DFT results

SrCd2P2 (P-3m1), (0001) surface, 14.6 Å film by HSE06@PBE -> electron affinity 3.2 eV
zircon-type YVO₄, (110) face, slab thickness = 5.0 Å by PBEsol -> electron affinity 4.5 eV
S2 Se2 Sn1 Zr1, 2D form by r2SCAN -> electron affinity 6.3 eV
wurtzite GaN (P63mc), (10-10) surface, 5.5 Å film by PBE -> electron affinity 3.8 eV [experimental value: electron affinity = 4.06 eV ((10-10) face, scanning tunnelling spectroscopy in vacuum)]
Li3N (P6/mmm), (10-10) surface, 15.6 Å film by PBE -> electron affinity 1.8 eV
ilmenite-type MgGeO₃, (0001) face, slab thickness = 18.3 Å by r2SCAN -> electron affinity 1.6 eV
ordered SrSe₀.₅S₀.₅ (P4/mmm, no. 123), (110) face, slab thickness = 9.3 Å by PBE+D3(BJ) -> electron affinity 2.1 eV
β-Si₃N₄, (0001) face, slab thickness = 7.3 Å by PBE -> electron affinity 4.0 eV [experimental value: Si3N4 (amorphous): electron affinity = 2.1 eV]